Calculated properties

With PBE, we obtain for Li2CoCl4 (Cmmm) (+1.5% uniaxial strain along [010], other dimensions held) (remark: doubtful: the cells may differ in a second way, such as a distortion that only some of them made, so their differences needn't come from the stated change) a calculated band-gap energy of 0.32 eV.

With PBE, we obtain for tetragonal Ba$_3$Hf$_3$Al$_2$C$_2$ (barium hafnium aluminum carbide) (P$\bar{4}$m2) a theoretical density of 6.874 g/cm³, a mean distance to the closest neighbouring atom of 2.613 Å, an a-axis lattice constant of 4.789 Å, a c of 10.80 Å and a C-site bond distance averaged over the first neighbor shell of 2.144 Å.

With SevenNet-l3i5 (machine-learned potential), we obtain for trigonal Ge$_2$InSbTe$_5$ (P$\bar{3}$m1) (remark: doubtful: it includes the strain energy of another functional's geometry) an E$_{form}$ of -0.15 eV per atom.

With PBE, we obtain for Na2Nb2O3Se3 (R3) a direction-averaged hole mass m$_h$ (harmonic mean) of 0.634 m_e.

With LDA, we obtain for tetragonal Au-Zr compound AuZr$_2$ (I4/mmm) (on the lattice of CuZr2) a mean Fermi velocity ⟨v$_F$⟩ of 4.598 10⁵ m/s.

With PBE, we obtain for HfZrN2 (P4/mmm) a DOS near E$_F$ (about ±0.2 eV) of 0.311 states/eV per atom, a mean Fermi velocity ⟨v$_F$⟩ of 10.13 10⁵ m/s, a polycrystalline shear modulus in the Voigt-Reuss-Hill approximation of 157.0 GPa, a modulus of elasticity (Hill average) of 392.3 GPa, a C$_{11}$ of 467.5 GPa and a C$_{12}$ of 215.0 GPa.

With PBE, we obtain for orthorhombic HfV$_2$O$_6$ (hafnium vanadium oxide) (C222) (spins alternating (110) planes) a theoretical density of 3.363 g/cm³ and a mean distance to the closest neighbouring atom of 1.797 Å.

Calculations on A15 Mo$_3$Ga (-1% biaxial strain in the (001) plane) with PBE yield a DOS near E$_F$ (about ±0.2 eV) of 0.461 states/eV per atom, an E$_{strain}$ of 5.031 meV atom⁻¹ and an avg. in-plane stress (+ = tension) of -5.032 GPa.

With PBE, we obtain for a sheet of Ge$_2$SiP$_3$ an ionisation energy of 5.72 eV.

With rev-vdW-DF2, we obtain for cubic ZnO (zinc oxide) (F$\bar{4}$3m) a polycrystalline shear wave velocity of 2.642 km/s and a Debye characteristic temperature from elastic data of 386.0 K. Measurements on ZnO (P63mc) find a transverse speed of sound of 2.72 km/s and a Debye temperature of 414 K (calorimetric, T→0 limit from published cryogenic heat capacities).

With PBEsol, we obtain for hexagonal Sc-Mn-Sn compound ScMn$_6$Sn$_6$ (P6/mmm) (spins alternating (10-11) planes) a DOS near E$_F$ (about ±0.4 eV) of 0.920 states/eV per atom, a largest atomic spin magnetic moment of 2.715 μB and a total energy relative to the ferromagnetically initialized calculation of 167.3 meV per Mn atom. In the lab, ScMn6Sn6 (P6/mmm) shows an ordered moment of 2.15 μB (for Mn, roughly, at 2 K, by neutron diffraction).

Calculations on GaAlP2 (Cm) with PBEsol yield an E$_{form}$ of -0.48 eV per atom.